{"formula": "CaMnSSe", "sg": "Cm", "case": "under uniaxial strain of +0.8% in the [100] direction", "xc": "DFT-PBEsol", "volume [Å3/atom]": 20.6}
{"formula": "In₂GaAs₃", "sg": "I4̄m2", "xc": "DFT-PBE", "volume [Å3/atom]": 27.7}
{"formula": "SrSnS3", "sg": "P63mc", "xc": "r2SCAN+rVV10", "volume [Å3/atom]": 25.4}
{"formula": "ZrO2", "sg": "C2/m", "measured": "ZrO2 (P21/c): volume 11.72 Å³/atom (diffraction)", "xc": "rigid-ion Morse (force field)", "volume [Å3/atom]": 15.1}